Computed values

LAK gives PdNi3 (R-3m) (FM state) an electronic DOS in a window of about ±0.4 eV centered on the Fermi energy of 0.733 states/eV per atom, a spin polarization near EF of -62.26 % and a largest atomic spin magnetic moment of 1.077 μB.

PBE+D3(BJ) predicts that ordered WSe1.75Te0.25 (P3m1) has a volume of 20.4 A^3/atom.

GLLB-SC gives wurtzite SiC (-1% strain applied along the [1-100] axis) a computed Eg (direct) of 5.442 eV. Experimentally, unstrained SiC (3C, F-43m) has a smallest direct gap of 6.0 eV (298 K).

rev-vdW-DF2 gives Sn4Ge7Si (P3m1) (remark: doubtful: it includes the strain energy of another functional's geometry) an E_f of 0.08 eV/atom.

DFT-PBEsol predicts that Nb2O5 (Pmm2) has a harmonic mean of the directional hole effective masses of 1.900 m_e.

DFT-PBEsol predicts that RuCo2NiSi8 (C2/m) has a volume of 13.1 A^3/atom.

DFT-PBEsol predicts that Co6Cu (R-3m) (-2% biaxial strain in the (0001) plane) has a total magnetic moment per atom of 1.34 μ_B/atom.

DFT-PBEsol predicts that Pb3TiO5 (I4/mcm) has an E_f of -1.73 eV/atom.

PET-OMat-S+D3(BJ) (machine-learned potential) predicts that ZnGaAlSe4 (I-4) has a volume of 23.7 A^3/atom.

DFT (LDA) predicts that NiW (Pmm2) has an E_f of 0.06 eV/atom.

optB88-vdW gives rock-salt NbC (Fm-3m) an elastic modulus C44 of 162.6 GPa, a VRH Poisson's ratio of 0.227, a speed of sound (longitudinal, polycrystalline) of 8.564 km s⁻¹, a S-wave velocity of the polycrystalline material of 5.090 km s⁻¹ and a ΘD (elastic) of 744.4 K. When it is measured, the C44 is 150 GPa (rock salt, single crystal), the Poisson's ratio is 0.21 (fcc) and the Debye temperature is 761 K (calorimetric, per gram-atom of alloy, low-temperature heat capacity).

PET-OMat-S (machine-learned potential) gives BaSi (Cmcm) a lowest ω_opt(Γ) (< 0 if imaginary) of 72.45 cm⁻¹.

MACE-MPA-0 (machine-learned potential) predicts that MoIrAgCu (P3m1) has a bulk elastic modulus of 154 GPa.

DFT-PBEsol predicts that SnSi2C3 (I-4m2) ((001) plane strained biaxially by -1.2%) has an ε⊥ (normal to the (001) plane) of 0.957 %.

revPBE predicts that fluorite TiO2 has a volume of 9.6 A^3/atom. When TiO2 (P42/mnm) is measured, the volume is 10.38 Å³/atom (diffraction).

DFT-PBE gives perovskite KNiF3 ((001) plane strained biaxially by +1.5%) a highest Γ-point phonon frequency of the simulation cell of 447.1 cm⁻¹, a largest atomic spin magnetic moment of 1.559 μB, an elastic strain energy of 2.724 meV/atom and a direction-averaged in-plane stress σip (positive for tension) of 2.124 GPa. Experimentally, unstrained KNiF3 (perovskite, Pm-3m) has an ordered moment of 2.2 μB (for Ni).

DFT-PBEsol predicts that Ni3Au4 (Cm) (ISPIN = 1) has a unit-cell parameter a of 9.318 Å, a b lattice parameter of 2.790 Å, a c lattice constant of 7.632 Å, a crystallographic density Dx of 16.14 g/cc and a mean NN distance of 2.552 Å.

RPBE+D3(BJ) gives InGaSe2 (P63mc) an electron effective mass m* of 0.09 m_e.

revPBE gives α-Ti (+3.6% [0001]/[1-100] shear strain) an electronic DOS in a window of about ±0.2 eV centered on the Fermi energy of 1.117 states/eV per atom, a mean carrier speed at the Fermi energy of 2.633 10⁵ m/s, an elastic strain energy of 3.389 meV/atom and a shear stress component of 1.628 GPa.

GFN1-xTB (tight binding) predicts that ordered Si0.5Sn0.5 (Cm) has a volume of 26.8 A^3/atom.

HSE06@PBE predicts that ordered Ge0.25Si0.75O2 (Cmmm) ((001) plane strained biaxially by +1.6%) has a computed bandgap of 5.72 eV.

DFT (LDA) predicts that NbTiAlC (P-6m2) has an electronic DOS in a window of about ±0.4 eV centered on the Fermi energy of 0.350 states/eV per atom.

DFT-r2SCAN gives Sn7Si3 (R3m) (remark: doubtful: it includes the strain energy of another functional's geometry) an E_f of 0.12 eV/atom.

DFT-PBE predicts that cubic HfO2 has an energy relative to the P21/c phase of 89.81 meV/atom.